First-principles data

| compound | symmetry | system | functional | theoretical smallest valence-to-conduction band gap at the same k-point [eV] | measured |
|---|---|---|---|---|---|
| erniggliite (Tl2As2SnS6) | - | +1.2% (0001) biaxial strain | HSE06@PBE | 1.596 | unstrained Tl2As2SnS6 (P-3): band gap = 1.68 eV (powder, diffuse reflectance) |
| germanium(II) selenide | - | two-dimensional structure, -2% in-plane uniaxial strain perpendicular to the shortest lattice vector | DFT (LDA) | 0.790 | - |
| WMo3S2Se6 | Cm | -4.5% biaxial strain in the (100) plane | HSE06+D3(BJ)-ATM | 1.604 | - |
| rhombohedral potassium metaniobate | - | -1% (0001) biaxial strain | hybrid DFT (HSE06) | 4.833 | - |